Task: estimate the r2SCAN+U+rVV10 result for BaCuB2O5 (C2).
Answer: V/N 13 Å^3/atom
When it is measured, the volume is 13.04 Å³/atom (diffraction).

Task: estimate the r²SCAN result for Al₄CoGd (Pmma).
Answer: V/N 17 Å^3/atom

Task: estimate the r²SCAN result for VTaO₅ (Pnma).
Answer: V/N 16 Å^3/atom
In the lab, it shows a volume of 16.19 Å³/atom (diffraction).

Task: estimate the r²SCAN result for CuZn2AlSe4 (I-42m).
Answer: V/N 22 Å^3/atom

Task: estimate the r2SCAN+rVV10 result for RhScTe (F-43m).
Answer: V/N 20 Å^3/atom

Task: estimate the r2SCAN+rVV10 result for BiRbS₂ (R-3m).
Answer: V/N 28 Å^3/atom

Task: estimate the r²SCAN result for Ga₃Ca₃N₅ (P-1).
Answer: V/N 14 Å^3/atom

Q: What does r²SCAN give for Mn₃Ta₂Si (P6₃/mmc)?
A: The V/N is 13 Å^3/atom.

Q: What does r²SCAN give for hexagonal Mn3Sn (P63/mmc)?
A: The V/N is 16 Å^3/atom.
Measurements on it find a volume of 15.77 Å³/atom (diffraction).

Task: estimate the r²SCAN result for Y2Zr8O19 (P-4m2).
Answer: V/N 12 Å^3/atom

Task: estimate the r²SCAN result for Co₂Nb₃Si (Fd-3m).
Answer: V/N 14 Å^3/atom

Q: What does r²SCAN give for Li3TmNi8 (R3m)?
A: The V/N is 13 Å^3/atom.

Task: estimate the r²SCAN result for ordered Ba₀.₇₅Sr₀.₂₅I₂ (I4/mmm).
Answer: V/N 47 Å^3/atom

Q: What does r²SCAN give for α-PbO2-type GeO2 (Pbcn)?
A: The V/N is 9 Å^3/atom.
In the lab, GeO2 (P42/mnm) shows a volume of 9.26 Å³/atom (diffraction).

Task: estimate the r²SCAN result for Rh₂NiV (R-3m).
Answer: V/N 13 Å^3/atom

Q: What does r²SCAN give for RhMnGe (Ima2)?
A: The V/N is 15 Å^3/atom.
Experiment gives it a volume of 14.71 Å³/atom (diffraction).